Calculated properties

Lu2Se3 [P-3m1, trigonal] was studied in r2SCAN meta-GGA, where its volume equals 28.0 Å³/atom.

Within optPBE-vdW, TaS2 [Cm, monoclinic] is found to have a volume of 20.4 Å³/atom. Experiment gives TaS2 (Fmm2) a volume of 35.06 Å³/atom (diffraction).

Within optB88-vdW, SrPb5Te6 [C2/m, monoclinic] (under 4.5 GPa) is found to have a volume of 33.4 Å³/atom.

In2GaAs2Sb [P1] was studied in PET-OMAD-S (machine-learned potential), where its volume equals 28.2 Å³/atom.

Within r2SCAN meta-GGA, rhombohedral LaCoO3 is found to have a volume of 11.0 Å³/atom. In experiments on LaCoO3 (Pm-3m), the volume is 11.15 Å³/atom (diffraction).

K3Na6AsP2 [Immm] was studied in DFT-LDA, where its volume equals 22.1 Å³/atom.

Within PET-MAD-S 1.6 (machine-learned potential), Cu2GeS3 [Cmc2_1, orthorhombic] is found to have a volume of 18.3 Å³/atom.

Within HSE06 hybrid DFT, SiGe8C [R3m, rhombohedral] is found to have a volume of 20.4 Å³/atom.

Within DFT (PBEsol), AuPt2Zn [I-4m2] (-2% biaxial strain in the (001) plane) is found to have a volume of 15.0 Å³/atom.

Within r2SCAN meta-GGA, InGa2P2Sb [Cm] is found to have a volume of 24.9 Å³/atom.

Within SevenNet-0+D3(BJ) (machine-learned potential), C5H3ClN2O2 [P1, triclinic] (under 6 GPa) is found to have a volume of 8.8 Å³/atom. Experiment gives C5H3ClN2O2 (P1) at ambient pressure a volume of 11.50 Å³/atom (100 K, diffraction).

Within DFT-LDA, Lu2S2BrI [Pmm2, orthorhombic] is found to have a volume of 28.1 Å³/atom.

Cu2In [P4/nmm, tetragonal] was studied in r2SCAN+SOC, where its volume equals 15.5 Å³/atom.

Within DFT-LDA, Pt3Zn [P-6m2, hexagonal] is found to have a volume of 14.2 Å³/atom. Measurements on Pt3Zn (Pm-3m) find a volume of 14.75 Å³/atom (diffraction).

In2Ge2S7 [C2/m] was studied in DFT (PBEsol), where its volume equals 23.8 Å³/atom.

Ba2Zn2SiSn [P-6m2] was studied in vdW-DF, where its volume equals 31.6 Å³/atom.

CrSbF6 [R-3] was studied in PET-OMat-S (machine-learned potential), where its volume equals 16.9 Å³/atom.

Within rSCAN, TaIrGe [F-43m, cubic] (-1% (110) biaxial strain) is found to have a volume of 17.6 Å³/atom.

Hg6ZnS2Se5 [R3m, rhombohedral] was studied in HSE06 hybrid DFT, where its volume equals 27.5 Å³/atom.

Within AM05, MgGeN2 [P3m1, trigonal] (under uniaxial strain of -2% in the [0001] direction) is found to have a volume of 11.8 Å³/atom.

Within HSE12s, C15 NbCo2 is found to have a volume of 12.4 Å³/atom. In the lab, it shows a volume of 12.95 Å³/atom (diffraction).

Cu2CdGeSeTe3 [Cm, monoclinic] (-1.5% (001) biaxial strain) was studied in DFT (PBEsol), where its volume equals 26.2 Å³/atom.

Within DFT (PBEsol), La6Sb3Se2S [C2/m, monoclinic] (under uniaxial strain of +1.5% in the [010] direction) is found to have a volume of 30.6 Å³/atom.

SnZrI4Cl2 [P-1, triclinic] was studied in HSE06 hybrid DFT, where its volume equals 38.8 Å³/atom.